{"formula": "GeSb4S8", "sg": "F-43m", "xc": "r2SCAN+rVV10", "shear modulus [GPa]": 5, "Young's modulus [GPa]": 14}
{"formula": "rhombohedral Zn₁₆PdPr₂", "sg": "R3m, No. 160", "xc": "r²SCAN", "remark": "4f levels left out", "calculated band gap [eV]": 0.0}
{"formula": "tetragonal BaGe₂P₂", "sg": "P4₂mc, No. 105", "xc": "r2SCAN+rVV10", "volume [Å³ per atom]": 25, "expt.": "volume = 24.66 Å³/atom (diffraction)"}
{"formula": "rhombohedral Hf₂CN(101̄4)", "sg": "R3̄m, No. 166", "xc": "the study of adsorption in HSE06+D4 (starting from r2SCAN's structures)", "adsorption energy of H by HSE06+D4 [eV]": 0.19}
{"formula": "orthorhombic CuIrB", "sg": "Fdd2, No. 43", "xc": "r²SCAN", "shear modulus [GPa]": 72, "Young's modulus [GPa]": 193}
{"formula": "monoclinic Mo₂Zr₂C₃", "sg": "C2/m, No. 12", "xc": "GGA-PBEsol", "net moment [μB per atom]": 0.0}
{"formula": "hexagonal Bi₂Sr₃Na₃P", "sg": "P6̄2m, No. 189", "xc": "evGW0 from r2SCAN", "least direct gap by evGW0 [eV]": 1.61}
{"formula": "CoZr6Cl15", "sg": "Im-3m", "xc": "r2SCAN+rVV10", "energy of formation [eV per atom]": -2.1}